At the HSE level, rhombohedral V₄W in R3̄m shows a mean density of states in a window of roughly ±0.2 eV centred on EF of 1.130 states/eV per atom. At the r²SCAN+SOC level, orthorhombic TaW₃CN₃ in Pmm2 shows a mean density of states in a window of roughly ±0.2 eV centred on EF of 0.352 states/eV per atom. According to DFT-LDA, tetragonal MgCuZnCdSe₄ in I4̄ (at 2 GPa) has a mean density of states in a window of roughly ±0.2 eV centred on EF of 0.555 states/eV per atom. At the GGA-PBEsol level, LaPt2Al3 in P6/mmm shows a mean density of states in a window of roughly ±0.2 eV centred on EF of 0.555 states/eV per atom, a polycrystalline shear modulus in the Voigt-Reuss-Hill approximation of 58.81 GPa, an aggregate Young's modulus Y (VRH) of 153.4 GPa, a c11 of 191.7 GPa, a c12 of 78.83 GPa and a c13 of 100.4 GPa. According to HSE12s, orthorhombic MgScInSi in Pmmm (on the lattice of MgScInAl) has a mean density of states in a window of roughly ±0.2 eV centred on EF of 0.386 states/eV per atom and an average vF of 6.935 10⁵ m/s. According to r²SCAN, L12 AuNi₃ has a mean density of states in a window of roughly ±0.2 eV centred on EF of 1.398 states/eV per atom, an average vF of 2.216 10⁵ m/s, a DOS spin polarization near EF of -78.73 % and a largest single-site spin moment (m_max) of 0.732 μ_B. According to HSE, rhombohedral VSnO₂ in R3̄m has a mean density of states in a window of roughly ±0.2 eV centred on EF of 0.107 states/eV per atom, a DOS spin polarization near EF of 8.66 % and a largest single-site spin moment (m_max) of 1.694 μ_B. According to GGA-PBEsol, rhombohedral Cd₂HgCu₂S₅ in R3m has a mean density of states in a window of roughly ±0.2 eV centred on EF of 0.516 states/eV per atom. According to r²SCAN+D3(BJ), monoclinic InGa₃N₃As in Cm has a mean density of states in a window of roughly ±0.2 eV centred on EF of 0.043 states/eV per atom. At the optB86b-vdW level, Ba4ZnCd in Cmmm shows a mean density of states in a window of roughly ±0.2 eV centred on EF of 1.085 states/eV per atom. Experimentally, unstrained NbCo2Al (Fm-3m) has an ordered moment of 0.67 μB (for Co). At the r²SCAN level, Heusler NbCo₂Al in Fm3̄m (+4.5% shear strain between [001] and [110]) shows a mean density of states in a window of roughly ±0.2 eV centred on EF of 0.215 states/eV per atom, an average vF of 4.466 10⁵ m/s, a DOS spin polarization near EF of 99.93 %, a largest single-site spin moment (m_max) of 1.190 μ_B, a ΔE vs. the undeformed cell of 11.14 meV per atom and a shear stress σs of 6.072 GPa. At the AM05 level, orthorhombic Mn₂SiSe₄ in Cmmm shows a mean density of states in a window of roughly ±0.2 eV centred on EF of 0.204 states/eV per atom and a largest single-site spin moment (m_max) of 4.112 μ_B. According to revTPSS, trigonal TiNb₃Mo₂C₃ in P3m1 has a mean density of states in a window of roughly ±0.2 eV centred on EF of 0.530 states/eV per atom. According to r²SCAN, Sn2SiGe3 in Imm2 has a mean density of states in a window of roughly ±0.2 eV centred on EF of 0.037 states/eV per atom. According to r²SCAN, tetragonal Fe₂Co in I4/mmm (at 12 GPa) has a mean density of states in a window of roughly ±0.2 eV centred on EF of 0.380 states/eV per atom, an average vF of 5.698 10⁵ m/s, a DOS spin polarization near EF of -28.32 % and a largest single-site spin moment (m_max) of 2.872 μ_B. At the rVV10 level, SrAgBi in I41md (at 4 GPa) shows a mean density of states in a window of roughly ±0.2 eV centred on EF of 0.365 states/eV per atom. According to HSE, tetragonal TaNi₆Ga in P4/mmm has a mean density of states in a window of roughly ±0.2 eV centred on EF of 0.130 states/eV per atom. At the GGA-PBEsol level, L10 TiAl shows a mean density of states in a window of roughly ±0.2 eV centred on EF of 0.912 states/eV per atom, an average vF of 3.687 10⁵ m/s, a direction-averaged ωp of 4.933 eV, an ωp (basal plane) of 5.103 eV, a ħω_p,c of 4.573 eV and a (ρλ)_avg over directions of 8.627 10⁻¹⁶ Ω m². According to r²SCAN+SOC, rhombohedral Mo₂O₃ in R3̄c (+1.5% uniaxial strain along [11-20], other dimensions held) has a mean density of states in a window of roughly ±0.2 eV centred on EF of 0.144 states/eV per atom, a ΔE vs. the undeformed cell of 3.055 meV per atom and a tension-positive uniaxial stress of 6.164 GPa. At the vdW-DF-C09 level, tetragonal ordered CdS₀.₇₅Se₀.₂₅ in I4/mmm shows a mean density of states in a window of roughly ±0.2 eV centred on EF of 0.165 states/eV per atom. At the GGA-PBEsol level, cubic ScTiAl₄ in F4̄3m (on the lattice of ScHfAl4) shows a mean density of states in a window of roughly ±0.2 eV centred on EF of 0.509 states/eV per atom. At the DFT-LDA level, orthorhombic MgNiCu in Imma shows a mean density of states in a window of roughly ±0.2 eV centred on EF of 0.549 states/eV per atom. According to HSE, tetragonal V₂PdCu in P4/mmm (on the lattice of V2NiCu) has a mean density of states in a window of roughly ±0.2 eV centred on EF of 0.620 states/eV per atom and an average vF of 4.448 10⁵ m/s. At the GGA-PBEsol level, trigonal Zr₃Pt₂ in P3̄m1 shows a mean density of states in a window of roughly ±0.2 eV centred on EF of 1.118 states/eV per atom, a polycrystalline shear modulus in the Voigt-Reuss-Hill approximation of 8.43 GPa, an aggregate Young's modulus Y (VRH) of 24.77 GPa, a c11 of 162.6 GPa, a c12 of 157.7 GPa and a c13 of 118.3 GPa. At the OFR2 level, hexagonal Mg₄Pd₂SnGe in P6̄m2 shows a mean density of states in a window of roughly ±0.2 eV centred on EF of 0.238 states/eV per atom. At the r²SCAN level, tetragonal LaCo₂Ga₂B in P4/mmm shows a mean density of states in a window of roughly ±0.2 eV centred on EF of 0.406 states/eV per atom, a DOS spin polarization near EF of 41.31 % and a largest single-site spin moment (m_max) of 0.916 μ_B. According to rev-vdW-DF2, Fe3Co4Ge in P4/mmm (at 2 GPa) has a mean density of states in a window of roughly ±0.2 eV centred on EF of 0.847 states/eV per atom, a DOS spin polarization near EF of -56.55 % and a largest single-site spin moment (m_max) of 2.771 μ_B. At the vdW-DF-cx level, orthorhombic Au₂ScF₅ in Immm (at 6 GPa) shows a mean density of states in a window of roughly ±0.2 eV centred on EF of 0.240 states/eV per atom. According to GFN1-xTB (tight binding), trigonal TiWS₃Se in P3m1 (remark: doubtful: it relaxed to a cell whose proportions differ from the given one's by over 8%) has a mean density of states in a window of roughly ±0.2 eV centred on EF of 0.771 states/eV per atom, a polycrystalline shear modulus in the Voigt-Reuss-Hill approximation of 22.34 GPa, an aggregate Young's modulus Y (VRH) of 59.51 GPa, a c11 of 161.9 GPa, a c12 of 41.20 GPa and a c13 of 16.38 GPa. According to BEEF-vdW, trigonal NbWSSe₃ in P3m1 (+1.6% biaxial strain in the (0001) plane, other dimensions held) has a mean density of states in a window of roughly ±0.2 eV centred on EF of 0.581 states/eV per atom, a ΔE vs. the undeformed cell of 6.214 meV per atom and a half-trace of the in-plane stress tensor (compression negative) of 2.889 GPa. According to optB88-vdW, Ni2Co3Pd in P-6m2 (-1.5% biaxial strain in the (11-20) plane, other dimensions held) has a mean density of states in a window of roughly ±0.2 eV centred on EF of 1.072 states/eV per atom, a DOS spin polarization near EF of -70.95 % and a largest single-site spin moment (m_max) of 1.726 μ_B. According to r²SCAN+rVV10, orthorhombic TaW₃Ru₂ in Cmmm has a mean density of states in a window of roughly ±0.2 eV centred on EF of 0.972 states/eV per atom.